Rh2Sn (Pnma): calculated and measured properties

### Volume
| source | value | notes |
|---|---|---|
| experiment | 15.94 Å³/atom | diffraction |
| r2SCAN | 15.73 Å³/atom | calculated |
| PBE | 16.14 Å³/atom | calculated |
| PET-MAD-S 1.6 (machine-learned potential) | 15.75 Å³/atom | calculated |
| PBEsol | 15.49 Å³/atom | calculated |
| SevenNet-l3i5 (machine-learned potential) | 16.28 Å³/atom | calculated |
| PET-OMAD-S (machine-learned potential) | 15.45 Å³/atom | calculated |
| MACE-MPA-0 (machine-learned potential) | 16.04 Å³/atom | calculated |
| PET-OMat-S (machine-learned potential) | 16.18 Å³/atom | calculated |
| HSE06 | 15.51 Å³/atom | calculated |
| vdW-DF3-opt2 | 15.8 Å³/atom | calculated |